Q: What does DFT-LDA give for neutral Vac_Mg (next to 10 Mg and 2 Ni) in Mg5 Ni1 in P-62m, no. 189 (36-atom simulation cell)?
A: The density of states N(E) averaged over approximately E_F ± 0.4 eV is 0.461 states/eV per atom.

Task: estimate the DFT (PBEsol) result for Pd_Au (6-fold site) in Au9 Ca2 Sn1 in C2/m, no. 12 (1 of 27 replaced).
Answer: ΔE_sub -0.3 eV

Q: What does BLYP give for Cr1 N6 Ti5(010) surface in C2/m, no. 12 (film thickness 13.3 Å) (remark: not the ground state)?
A: The density of states N(E) averaged over approximately E_F ± 0.2 eV is 0.481 states/eV per atom, the spin polarisation of the electronic states near the Fermi level is 11.56 % and the max. atomic spin moment m_s is 2.092 μB.

Task: estimate the HISS result for Mn1 S4 Sc2 in Fd-3m, no. 227 (remark: not the ground state).
Answer: calculated max. energy gap near E_F 2.519 eV, calculated gap between the highest occupied and lowest unoccupied levels 2.519 eV and max. atomic spin moment m_s 4.542 μB
Experiment gives it an ordered moment of 5.27 μB (cubic spinel, single crystal, for Mn, 1.38 K, single-crystal neutron diffraction refinement).